formula & symmetry & case & lab value & method & remark & calculated E_g [eV] \\
\hline
InSb (indium monoantimonide) & - & (110)-oriented surface, 9.1 Å film & bulk InSb (sphalerite, F-43m): band gap = 0.17 eV (300 K, direct) & r²SCAN & - & 0.99 \\
3R-LaCuO₂ & - & (11-20)-oriented surface, 9.5 Å film & - & GGA-PBE & - & 1.90 \\
anatase hafnium dioxide & - & (001)-oriented surface, 13.1 Å film & bulk HfO2 (phase not stated): band gap = 5.8 eV (approximate value) & HSE06@PBE & - & 5.44 \\
ZrFePdSi₂ & I-4m2, tetragonal & (100)-oriented surface, 5.8 Å film & - & PBE+rVV10L & doubtful & 0.00 \\
Mg₂Cd₂HgTeSe₄ & C2, monoclinic & (100)-oriented surface, 4.8 Å film & - & HSE06@PBE & - & 2.10 \\
HfTi₂N₃ & P-3m1, trigonal & (10-10)-oriented surface, 5.3 Å film & - & vdW-DF & - & 0.00 \\
Ag2CeAs2 & P-3m1 & (11-20) surface, 4.4 Å film & - & GGA-PBE & doubtful: the gap is so narrow that the bands may be crossed or inverted & 0.14 \\
CdZnO₂ & - & (11-20)-cut slab, about 8 Å thick (on the ordered crystal's own axes) & - & r²SCAN & - & 1.10 \\
WMoN2 & P-6m2 & (11-20) surface, 5.7 Å film & - & r2SCAN+rVV10 & - & 0.00 \\
B1 sodium hydride & - & - & - & r²SCAN & - & 4.43 \\
cinnabar-type mercury(II) selenide & - & - & HgSe (F-43m): band gap = 0.0 eV (zero-gap material) & LDA & - & 0.93 \\
LiCuS & P6₃/mmc, hexagonal & (11-20)-oriented surface, 3.9 Å film & LiCuS (phase not stated): optical gap = 2.5 eV (assuming forbidden direct transition, sputtered film, optical transmission and reflection) & B3LYP & - & 3.86 \\
CaMg₂Bi₂ & P-3m1, trigonal & (11-20)-oriented surface, 9.5 Å film & - & HSE06@PBE & - & 1.10 \\
rutile chromium(IV) oxide & - & (100)-oriented surface, 4.4 Å film & - & GGA-PBE & - & 0.00 \\
PbCdSeTe & R3m, rhombohedral & - & - & HSE06@PBE & - & 0.52 \\
CdZn₃Se₄ & Cm, monoclinic & - & CdZn3Se4 (alloy, F-43m): band gap = 2.46 eV (film, 15 K, photoluminescence) & mBJ & - & 2.18 \\